DFT results

triclinic silver dimolybdate
functional: HSE06
theoretical band gap: 3.02 eV
measured: band gap = 2.63 eV (diffuse reflectance)

Ba2InO3Cl (P4/nmm)
functional: r2SCAN
formation energy: -2.59 eV per atom

ZrMgN2 (I41/amd, no. 141)
functional: r2SCAN
shear modulus: 143 GPa
Young's modulus: 345 GPa

Ag4Pd6MgLi4Si16(331) surface (F-43m, no. 216)
functional: r2SCAN
surface energy: 1.02 J/m²

Sc3Sb2Se (Immm), (010) surface
functional: r2SCAN
work function: 3.54 eV

tetragonal TlS (I4/mcm)
functional: r²SCAN+rVV10
shear modulus: 15 GPa
Young's modulus: 40 GPa

BiSc2S (R-3m, no. 166)
functional: r2SCAN
density: 6.26 g/cm³
energy above competing phases: 94 meV/atom
cohesive energy: 4.72 eV/atom
states at Fermi level: 0.52 per eV per atom

Ni2Se (P4/nmm, no. 129)
functional: r2SCAN
root-mean-square Fermi velocity: 3.49 10⁵ m/s
plasma frequency along a: 4.88 eV
plasma frequency along b: 4.88 eV
plasma frequency along c: 3.64 eV

Sn3SrS4 (P4/mmm, no. 123)
functional: r²SCAN+rVV10
volume: 25.1 Å³ per atom

Pt3Ta2Se8 (Pbam, no. 55)
functional: r2SCAN
shear modulus: 19 GPa
Young's modulus: 47 GPa

GaCdSbTe (R3m, no. 160)
functional: HSE06+D3
theoretical band gap: 0.87 eV

V3Mo3Si2 (R32)
functional: isotropic Eliashberg theory in r²SCAN
superconducting temperature by isotropic Eliashberg theory: 0.2 K